Computed values

Within DFT (PBEsol), tetragonal TiAlSe (P4/nmm, tetragonal) is found to have a mean atomic volume of 17.0 Å3/atom.
Within PET-OMAD-S (machine-learned potential), SnGeSi6 (P-42m) (+2.4% biaxial strain in the (001) plane, other dimensions held) is found to have a lowest ω_opt(Γ) (< 0 if imaginary) of 81.91 cm-1.
orthorhombic HfTaNbC₃ (Imm2, orthorhombic) was studied in DFT (r2SCAN), where its ΔHf equals -0.88 eV/atom.
Experimentally, CdTe (F-43m) has a band gap of 1.5 eV (sphalerite, at Γ). Within sX-LDA, CdTe is found to have a calculated Eg of 1.18 eV.
tetragonal NbMoAl₆ (P4/mmm, tetragonal) was studied in DFT (LDA) (remark: doubtful: it includes the strain energy of another functional's geometry), where its ΔHf equals -0.36 eV/atom.
tetragonal CsRbLi₂Se₂ (P4mm, tetragonal) (in the unit cell of CsKLi₂Se₂) was studied in hybrid DFT (HSE06), where its calculated direct band gap equals 3.510 eV.
Within r²SCAN+rVV10, In4Al3GaO12 (P-1) is found to have an electron effective mass of 0.27 mₑ.
In the lab, TaS2 (2H, P63/mmc) shows a highest zone-centre phonon of 404 cm⁻¹ (single crystal, 300 K, Raman spectroscopy). 4Hb-TaS₂ was studied in HSE06+D3(BJ) (remark: without LO-TO splitting), where its highest phonon wavenumber at q = 0 (without LO–TO splitting) equals 417 cm-1.
VW (P-3m1) (3 + 3 superlattice) was studied in HSE12s+SOC, where its average DOS within approximately ±0.4 eV of the Fermi level equals 0.777 states/eV per atom.
Tl4Pt2S2TeSe (Cm) (on the lattice of Cs4Pt2S2TeSe) was studied in hybrid DFT (HSE06) (remark: doubtful), where its calculated direct band gap equals 0.769 eV.
Within hybrid DFT (HSE06), orthorhombic PbSi₃CGe₃ (Amm2, orthorhombic) (biaxially strained by +0.75% in the (010) plane) is found to have a lowest ω_opt(Γ) (< 0 if imaginary) of 53.87 cm-1.
Within SevenNet-l3i5 (machine-learned potential), monoclinic ordered GeS₀.₅Te₀.₅ (Cm, monoclinic) (biaxially strained by +1% in the (100) plane) (remark: doubtful: it relaxed to a cell whose proportions differ from the given one's by over 8%) is found to have a mean atomic volume of 25.2 Å3/atom.
rhombohedral In₄GaP₂Sb₃ (R3m, rhombohedral) (biaxially strained by +2% in the (0001) plane) was studied in TM, where its strain-induced change in total energy equals 7.277 meV/atom and its average of the two in-plane principal stresses (tension taken as positive) equals 2.032 GPa.
Within DFT (LDA), cubic RbSrMg₄ (F4̄3m, cubic) (in the unit cell of BaSrMg₄) (remark: doubtful) is found to have an average DOS within approximately ±0.2 eV of the Fermi level of 0.802 states/eV per atom.
CdHg3STe3 (Amm2) was studied in AM05, where its mean atomic volume equals 33.3 Å3/atom.
InAl3Sb2P2 (P3m1) was studied in DFT (r2SCAN), where its electron effective mass equals 0.15 mₑ.
Within DFT (PBEsol), orthorhombic Sr₄Ag₃AuP₂Sb₂ (Imm2, orthorhombic) is found to have a mean atomic volume of 25.1 Å3/atom.
Within LDA (VWN), double perovskite Ba₂LuSbO₆ is found to have a calculated direct band gap of 3.479 eV.
tetragonal MgMnCo₂ (P4/mmm, tetragonal) (biaxially strained by -2.25% in the (001) plane, cell otherwise fixed) was studied in HSE03 (remark: doubtful: it relaxed to a cell whose proportions differ from the given one's by over 8%), where its calculated Eg equals 0.00 eV.
Within PET-MAD-S 1.6 (machine-learned potential), monoclinic AgCNTe (Cm, monoclinic) is found to have a mean atomic volume of 29.5 Å3/atom.
monoclinic CsK₃Au₂Sb₂ (Pm, monoclinic) was studied in r²SCAN+D4, where its ΔHf equals -0.57 eV/atom.
Within DFT (r2SCAN), trigonal CsLiTeCl₆ (P312, trigonal) is found to have an εs of 8.9.
CaIrO3-type MgGeO₃ (biaxially strained by +1% in the (100) plane, cell otherwise fixed) was studied in DFT (r2SCAN), where its strain-induced change in total energy equals 2.680 meV/atom and its average of the two in-plane principal stresses (tension taken as positive) equals 4.598 GPa.
Within HISS+SOC, monoclinic PtAl₇ (C2/m, monoclinic) is found to have an average DOS within approximately ±0.2 eV of the Fermi level of 0.268 states/eV per atom.